PBE+D3(BJ) run on CdPTe3 in C2/m finished: a-axis lattice constant = 6.980 angstrom, cell length b = 12.10 angstrom, c-axis lattice parameter = 7.432 angstrom, volumetric mass density = 5.841 g/cm3, mean nearest-neighbor separation = 2.534 angstrom, conventional unit cell angle β = 107.6 degrees
DFT (LDA) run on Al3Mn in Pm-3m finished: calculated band gap E_g = 0.00 eV [experiment: Al3Mn (phase not stated): band gap 0 eV (metallic, no gap)]
DFT-PBEsol run on Ga3AlAs3Sb in P3m1 finished: ΔE_f = -0.23 eV/atom
DFT-PBEsol run on Ge4P2BrCl, free-standing 2D crystal, uniaxial strain of +1.5% in the sheet plane, transverse to the shortest primitive vector finished: E_strain = 0.405 meV atom⁻¹, uniaxial stress (tension positive) = 0.564 N/m
r2SCAN+D3(BJ) run on BN, free-standing 2D crystal finished: calculated E_g^dir = 5.434 eV
MACE-MPA-0 (machine-learned potential) run on Ti4IrAu3 in P4/mmm finished: ΔE_f = -0.43 eV/atom
SevenNet-0 (machine-learned potential) run on MgCd2S2Se in P3m1 finished: volume = 26.4 Å3/atom
MACE-MPA-0 (machine-learned potential) run on HfSnS4 in Cmmm finished: volume = 23.0 Å3/atom
DFT-r2SCAN run on K2TaBiO6 in Fm-3m finished: polycrystalline Poisson's ratio ν (Hill average) = 0.225, speed of sound (longitudinal, polycrystalline) = 6.633 km/s, transverse acoustic velocity v_T in polycrystalline form = 3.954 km/s, θ_D from elastic constants = 547.3 K
DFT-PBE run on TiVO4, sheet, +1.5% uniaxial strain in its plane, at right angles to a shortest lattice vector finished: work function φ = 6.29 eV
DFT (LDA) run on fcc Ni finished: volume = 10.0 Å3/atom [experiment: volume 10.94 Å³/atom (diffraction)]
DFT-PBE run on Cu4O3 in I41/amd, under biaxial strain of -3% in the (001) plane finished: DOS near E_F (about ±0.4 eV) = 0.442 states/eV per atom, spin polarisation of the electronic states near the Fermi level = 4.94 %, maximum atom-resolved spin moment = 0.291 μB, E_strain = 8.568 meV atom⁻¹, mean in-plane stress σ_∥ (positive = tensile) = -3.529 GPa [experiment: Cu4O3 (I41/amd): ordered moment 0.46 μB (for Cu, on Cu²⁺, the only magnetic site, by neutron diffraction, on a natural single crystal)]
DFT (LDA) run on GeSi4 in R3m, uniaxial strain ε = +3% along [0001] finished: m_e* = 0.28 m0
PBE+D3(BJ) run on trigonal Se in P3221, +1.6% uniaxial strain along [11-20] finished: E_strain = 0.344 meV atom⁻¹, uniaxial tensile stress (negative in compression) = 0.324 GPa
DFT-PBE run on K2MgHfO4 in C2/m, +2% strain along [001], no Poisson relaxation (remark: doubtful) finished: hole effective mass (harmonic mean over directions) = 2.093 m0
DFT-PBEsol run on V4Co4N in Imm2, uniaxial strain ε = -2% along [010] finished: volume = 10.7 Å3/atom